{"formula": "HfVB2", "sg": "Amm2", "xc": "r²SCAN", "dimensionless electron–phonon coupling λel-ph": 0.306, "electron MFP at room temperature [nm]": 7.444}
{"formula": "CdHg3S3Te", "sg": "Pmn21", "xc": "GGA-PBEsol", "heat of formation [eV per atom]": -0.3}
{"formula": "In2AlN3", "sg": "P3m1", "case": "-1.5% uniaxial strain along [0001], other dimensions held", "xc": "GGA-PBEsol", "calculated smallest valence-to-conduction band gap at the same k-point [eV]": 0.379}
{"formula": "TaPd2", "sg": "Immm", "case": "+1.2% biaxial strain in the (001) plane", "xc": "r²SCAN", "calculated Eg [eV]": 0.0}
{"formula": "In4N2PAs", "sg": "I-42m", "xc": "optB88-vdW", "volume [A^3/atom]": 21}
{"formula": "Zr2WAu", "sg": "Fm-3m", "xc": "r²SCAN", "DOS within ~0.2 eV of EF [states/eV per atom]": 0.746, "mean Fermi velocity ⟨vF⟩ [10⁵ m/s]": 4.201}
{"formula": "HfTiNbGe", "sg": "P4mm", "xc": "GGA-PBEsol", "θD from elastic constants [K]": 306.2}
{"formula": "Mo", "sg": "Im-3m", "case": "+1.5% uniaxial strain along [001]", "xc": "DFT-LDA", "basal-plane resistivity scaling figure of merit (ρ0λ) [10⁻¹⁶ Ω m²]": 5.999, "bulk resistivity × MFP, c direction [10⁻¹⁶ Ω m²]": 6.103}
{"formula": "V2AlZn2", "sg": "P1", "xc": "GGA-PBEsol", "volume [A^3/atom]": 14}
{"formula": "AgPt3", "sg": "Pmmm", "case": "with the lattice vectors of RhPt3", "xc": "r²SCAN", "mean nearest-neighbour (NN) spacing [angstrom]": 2.732, "average Ag-site bond length (12 nearest neighbors) [angstrom]": 2.775}
{"formula": "SnSTe", "sg": "F-43m", "xc": "PET-OMat-S (machine-learned potential)", "remark": "without LO-TO splitting", "top zone-centre optical mode [cm⁻¹]": 286}
{"formula": "Ra2SrCaBr8", "sg": "C2/m", "case": "+1% uniaxial deformation along [010]", "xc": "HSE", "volume [A^3/atom]": 37}
{"formula": "C2ClNO", "sg": "P-1", "xc": "vdW-DF-cx", "lowest optical-branch frequency at the BZ center (negative for an imaginary mode) [cm⁻¹]": 67.95}
{"formula": "Ti3SeS", "sg": "Cmcm", "xc": "r²SCAN", "D_calc [g cm⁻³]": 4.584, "mean nearest-neighbour (NN) spacing [angstrom]": 2.500, "a [angstrom]": 4.692, "lattice parameter b [angstrom]": 16.75, "c lattice constant [angstrom]": 4.696, "mean radius of the first coordination shell around the titanium site [angstrom]": 2.685}
{"formula": "Nb4InC2S", "sg": "P-6m2", "xc": "HSE", "calculated Eg [eV]": 0.0}
{"formula": "γ-CuTi-type TiAg", "xc": "revTPSS", "DOS within ~0.2 eV of EF [states/eV per atom]": 0.443, "mean Fermi velocity ⟨vF⟩ [10⁵ m/s]": 4.130}
{"formula": "MnFeB2", "sg": "Imm2", "xc": "DFT-LDA", "heat of formation [eV per atom]": -0.3}
{"formula": "barium zinc oxide", "sg": "Cmcm", "case": "+2% (010) biaxial strain", "xc": "mBEEF", "energy relative to the unstrained structure [meV atom⁻¹]": 6.231, "direction-averaged in-plane stress σip (positive for tension) [GPa]": 2.949}
{"formula": "CaIr2SiPb", "sg": "I4mm", "xc": "N12", "remark": "without LO-TO splitting", "top zone-centre optical mode [cm⁻¹]": 385}
{"formula": "rocksalt scandium monophosphide", "experiment": "volume = 18.74 Å³/atom (diffraction)", "xc": "HISS", "volume [A^3/atom]": 19}
{"formula": "HfZr2C3", "sg": "P3m1", "case": "+1.6% biaxial strain in the (0001) plane", "xc": "SevenNet-l3i5 (machine-learned potential)", "remark": "without LO-TO splitting", "top zone-centre optical mode [cm⁻¹]": 568}
{"formula": "Ir2CuAl4", "sg": "R-3m", "case": "+2.25% shear, axes [1-100] and [11-20]", "xc": "HSE", "calculated Eg [eV]": 0.0}
{"formula": "MgCd2Te3", "sg": "Cmc21", "xc": "CAM-B3LYP", "volume [A^3/atom]": 35}
{"formula": "CaMgPt2Al", "sg": "I-4m2", "xc": "GGA-PBEsol", "heat of formation [eV per atom]": -0.9}
{"formula": "Ti3VMo2Ru2N4", "sg": "C2", "xc": "r²SCAN", "D_calc [g cm⁻³]": 7.688, "mean nearest-neighbour (NN) spacing [angstrom]": 2.023, "a [angstrom]": 5.900, "lattice parameter b [angstrom]": 8.006, "c lattice constant [angstrom]": 5.895, "conventional-cell β [°]": 90.01}
{"formula": "PbC2Si5", "sg": "Cm", "xc": "r²SCAN", "D_calc [g cm⁻³]": 4.779, "mean nearest-neighbour (NN) spacing [angstrom]": 2.085, "a [angstrom]": 11.28, "lattice parameter b [angstrom]": 3.131, "c lattice constant [angstrom]": 7.388, "conventional-cell β [°]": 98.25}
{"formula": "CdHg3ZnS5", "sg": "R3m", "xc": "r²SCAN50", "volume [A^3/atom]": 24}
{"formula": "RbLaSeTe", "sg": "R3m", "xc": "LC-ωPBE", "calculated smallest valence-to-conduction band gap at the same k-point [eV]": 7.588}
{"formula": "InAl4SbAs4", "sg": "R3m", "case": "(11-20)-plane biaxial strain: +1%, cell clamped out of plane", "xc": "PET-OMAD-S (machine-learned potential)", "remark": "without LO-TO splitting", "top zone-centre optical mode [cm⁻¹]": 353}
{"formula": "NbRu5Al4", "sg": "P4/mmm", "xc": "GGA-PBEsol", "calculated Eg [eV]": 0.0}
{"formula": "Ca4GeS5", "sg": "I4", "xc": "HISS+SOC", "volume [A^3/atom]": 23}
{"formula": "Ba2Zn2SiAl", "sg": "P-6m2", "case": "on the lattice of Ba2Zn2SiSn", "xc": "HSEsol", "DOS within ~0.2 eV of EF [states/eV per atom]": 0.528}